First-principles data

Q: What does MACE-MPA-0+D3(BJ) (machine-learned potential) give for Ca2 O6 Sn1 Zr1 (space group R3m, No. 160)?
A: The volume is 14.0 Å³ per atom.

Q: What does GFN1-xTB (tight binding) give for ordered Sn0.375Si0.125Ge0.5 (space group P3m1, No. 156) (biaxial ε∥ = -0.5%, (11-20) plane)?
A: The lowest optical phonon at the zone centre (negative if imaginary) is 18.79 cm⁻¹.

Task: estimate the PBE result for Al1 Hf4 N3 (space group P6_3/mmc, No. 194) ((0001) in-plane biaxial strain of +1.5%, no out-of-plane cell relaxation).
Answer: density of states within about 0.4 eV of the Fermi level 0.251 states/eV per atom, energy relative to the unstrained cell 8.542 meV/atom and mean in-plane stress, positive in tension 6.672 GPa

Task: estimate the HSE06@PBE result for Bi1 Ga2 O6 Y1 (space group R3, No. 146).
Answer: calculated band gap 3.93 eV

Task: estimate the rev-vdW-DF2 result for O1 Sn1 (space group Pmn2_1, No. 31) (under +5.4% shear between [001] and [100]).
Answer: calculated band gap 1.52 eV
As measured, unstrained O1 Sn1 (P4/nmm) has a band gap of 0.7 eV.

Q: What does MACE-MPA-0 (machine-learned potential) give for Hf1 O8 Sn3 (space group P2, No. 3)?
A: The volume is 12.3 Å³ per atom.

Task: estimate the r2SCAN result for rock-salt RbBr (pressurized to 0.5 GPa).
Answer: melting point 971.3 K
Measurements on RbBr (Fm-3m) at ambient pressure find a melting point of 683 °C.

Task: estimate the GFN1-xTB (tight binding) result for C1 Ge1 Si2 (space group P3m1, No. 156) (uniaxial [0001] strain of -2.4%).
Answer: density of states within about 0.2 eV of the Fermi level 0.053 states/eV per atom, energy relative to the unstrained cell 7.259 meV/atom and uniaxial stress, positive in tension -5.827 GPa

Task: estimate the PET-OMat-S (machine-learned potential) result for Er1 Pt4 Re1 (space group F-43m, No. 216) (remark: without LO-TO splitting).
Answer: highest zone-center phonon 258 cm⁻¹

Q: What does r2SCAN give for Cr7 Na6 O14 (space group R-3, No. 148)?
A: The largest spin moment on one atom is 2.880 μB.

Q: What does r2SCAN+D3(BJ) give for beta-MgCl2 (space group P-3m1) (+1.5% biaxial strain in the (0001) plane)?
A: The volume is 22.5 Å³ per atom.
Experimentally, unstrained MgCl2 (P-3m1) has a volume of 22.68 Å³/atom (diffraction).

Task: estimate the PBEsol result for Hg1 Mn1 Se1 Te1 (space group P3m1, No. 156).
Answer: lowest optical phonon at the zone centre (negative if imaginary) 27.39 cm⁻¹

Task: estimate the HSE06@PBE result for S1 Se1 Sn1 (space group C2/m, No. 12).
Answer: calculated smallest direct gap 1.760 eV

Q: What does r2SCAN give for Ni4SeTe3 (space group P-3m1) (P-3m1 order with 50% unlike pairs) (remark: doubtful: the average over energy may be far from the value at the Fermi level itself, and can even change the other way)?
A: The density of states within about 0.4 eV of the Fermi level is 0.644 states/eV per atom.

Task: estimate the PBEsol result for Al1 In2 P5 Sb2 (space group Cm, No. 8) (in the In2Ga2AlP5 lattice).
Answer: mean distance to the nearest neighbour 2.459 Å and mean distance from the Sb site to its 4 nearest neighbours 2.709 Å

Q: What does PBE give for a 2D sheet of ordered Hf0.5Zr0.5Se1.5Te0.5 (ε_biax = +1% in plane) (remark: doubtful)?
A: The density of states within about 0.2 eV of the Fermi level is 0.091 states/eV per atom.

Q: What does PBEsol give for Nd1 Pt2 Si2 (space group I4/mmm, No. 139)?
A: The magnetic moment is 0.68 μB per atom.

Q: What does PBEsol give for H2 Sn1 V2 Zr1 (space group Pmm2, No. 25)?
A: The density of states within about 0.2 eV of the Fermi level is 0.537 states/eV per atom.

Task: estimate the PBEsol result for pyrophanite (MnTiO3) (space group R-3) (-4.5% biaxial strain in the (0001) plane, other dimensions held).
Answer: calculated band gap 0.65 eV

Task: estimate the LDA (VWN) result for collapsed tetragonal CaFe2As2 (space group I4/mmm) (-2.4% biaxial strain in the (110) plane).
Answer: density of states within about 0.2 eV of the Fermi level 0.481 states/eV per atom

Q: What does r2SCAN give for ordered Ta0.5Nb0.5VO4 (space group P-1, No. 2) (nonmagnetic calculation)?
A: The density of states within about 0.4 eV of the Fermi level is 0.757 states/eV per atom.

Q: What does PET-OMAD-S (machine-learned potential) give for Ba2 La1 O6 Ta1 (space group C2/m, No. 12) (biaxial ε∥ = -1%, (001) plane)?
A: The energy relative to the unstrained cell is 1.231 meV/atom and the mean in-plane stress, positive in tension is -1.245 GPa.

Q: What does r2SCAN give for CoRuAl2 (space group P4/mmm) (+1.5% uniaxial strain along [001])?
A: The density of states within about 0.2 eV of the Fermi level is 0.448 states/eV per atom and the mean Fermi velocity is 4.744 10⁵ m/s.

Q: What does PBEsol give for Al3 As1 Sb2 (space group P3m1, No. 156)?
A: The formation energy is -0.19 eV per atom.

Task: estimate the optB88-vdW result for B2NP (space group R3m) (+1.5% biaxial strain in the (0001) plane).
Answer: volume 9.1 Å³ per atom

Q: What does HSE06@PBE give for ordered Ga0.625Al0.375Se (space group P3m1, No. 156) (biaxial ε∥ = -1%, (0001) plane)?
A: The calculated smallest direct gap is 2.339 eV.

Q: What does PBEsol give for ordered Ga0.5Al0.5N (space group P3m1, No. 156) (biaxial ε∥ = +1%, (0001) plane)?
A: The volume is 11.1 Å³ per atom.

Q: What does PBEsol give for Pt2 Si3 (space group P6_3/mmc, No. 194)?
A: The density of states within about 0.2 eV of the Fermi level is 0.290 states/eV per atom.

Q: What does LDA give for Cl6 Cu1 Pb2 Rb1 (space group P4/mmm, No. 123)?
A: The electron effective mass is 0.43 electron masses.

Q: What does Tersoff (force field) give for ordered Si0.5Ge0.5 (space group P3m1, No. 156) (uniaxial [0001] strain of +1.5%)?
A: The volume is 21.5 Å³ per atom.

Q: What does MACE-MPA-0 (machine-learned potential) give for ordered OsGe0.25Si0.75 (space group R3, No. 146) (biaxial ε∥ = -3%, (11-20) plane)?
A: The energy relative to the unstrained cell is 27.36 meV/atom and the mean in-plane stress, positive in tension is -11.84 GPa.

Task: estimate the PET-MAD-S 1.6 (machine-learned potential) result for Cd1 I4 Pb1 (space group P4/mmm, No. 123).
Answer: lowest optical phonon at the zone centre (negative if imaginary) -66.96 cm⁻¹